DFT results

crystal; space group; system; method; remark; result; measured
calcite-type ferrous carbonate; -; on the r2SCAN+U structure; RPA; "Reuss's bound; only a stand-in for this quantity"; bulk modulus B0 121 GPa; bulk modulus = 117 GPa (siderite, 300 K)
tetraindium tritelluride (In4Te3); Pnnm; -; vdW-DF-cx; -; "lattice parameter a 12.744 Å; unit-cell edge length b 15.411 Å; c 4.484 Å"; a = 12.756, b = 15.63, c = 4.441 Å (diffraction, on the paper's own axes)
wurtzite ZnS; P63mc; -; HSEsol; -; "elastic stiffness coefficient c33 154 GPa; elastic stiffness coefficient c44 29.7 GPa; elastic stiffness coefficient c66 34.3 GPa"; C33 = 140 GPa (single crystal, ultrasonic), C44 = 28.6 GPa, C66 = 32.4 GPa
Pb3(B3O7)(NO3); Pnma; -; LAK; -; volume per atom 14 Å³/atom; volume = 13.46 Å³/atom (293 K, diffraction)
chromium diantimonide (CrSb2); Pnnm; -; HSE06; -; theoretical energy gap 0.0 eV; band gap = 0.14 eV (orthorhombic marcasite, electrical resistivity)
reedmergnerite (NaSi3BO8); -; -; rVV10; -; volume per atom 12 Å³/atom; volume = 11.30 Å³/atom (diffraction)
rock salt europium monosulfide; -; -; PBE+D3; -; lattice parameter a 5.763 Å; a = 5.97 Å
honeycomb lithium iridate; -; -; PBE; -; volume per atom 9 Å³/atom; -
HgCr2Se4; Fd-3m; -; vdW-DF-cx; -; magnetic moment per atom 0.9 μB/atom; saturation moment per atom = 0.8 μB (spinel)
rock salt zirconium monocarbide; Fm-3m; -; HSE06+D3; -; bulk modulus B0 252 GPa; bulk modulus = 220 GPa (single crystal, 298 K)
URu2Si2; I4/mmm; -; PBE+D3; -; m_spin(U) 1.72 Bohr magnetons; ordered moment = 0.03 μB (CeCu2Si2 type, for U)
TlCr5Se8; C2/m; -; revTPSS; -; theoretical energy gap 0.6 eV; -
KV4O10; Cmcm; -; PBE; -; volume per atom 14 Å³/atom; volume = 13.26 Å³/atom (diffraction)
K2ZnSn2Se6; P4/ncc; -; r2SCAN+rVV10; -; cohesion energy 3.28 eV/atom; -
Li2PbGeS4; I-42m; -; PBE; -; volume per atom 21 Å³/atom; -
Ba3Bi2TeO9; P-3c1; -; rVV10; -; "lattice parameter a 6.283 Å; c 14.942 Å"; a = 6.183, c = 14.864 Å (diffraction)
thorium monosilicide (ThSi); Pnma; on the r2SCAN structure; RPA; -; heat of formation -0.7 eV/atom; formation enthalpy = -0.653 eV/atom (298 K)
delafossite LaCuO2; R-3m; -; PBE0; the highest of several in any direction; LO(Γ) frequency 701 cm^-1; -
beryllium hexaaluminate (BeAl6O10); P21/c; -; B3LYP; -; theoretical minimum direct band gap 7.75 eV; -
filled skutterudite CaFe4Sb12; -; -; r2SCAN0; -; lattice parameter a 9.317 Å; a = 9.171 Å (skutterudite)
diiron arsenide (Fe2As); P4/nmm; -; HSE06; -; "lattice parameter a 3.699 Å; c 6.449 Å"; a = 3.63, c = 5.98 Å (C38)
A15 V3Sn; Pm-3n; -; OFR2; -; volume per atom 15 Å³/atom; volume = 15.35 Å³/atom (diffraction)
yttrium(III) chloride (YCl3); C2/m; -; r2SCAN; -; "lattice parameter a 6.931 Å; unit-cell edge length b 11.968 Å; c 6.586 Å; unit-cell angle β 109.97 degrees"; a = 6.92, b = 11.94, c = 6.44 Å (diffraction, on the paper's own axes)
fluorite-type AuGa2; -; -; BLYP; -; "elastic stiffness coefficient c33 56.5 GPa; elastic stiffness coefficient c44 16.8 GPa; elastic stiffness coefficient c66 16.8 GPa"; -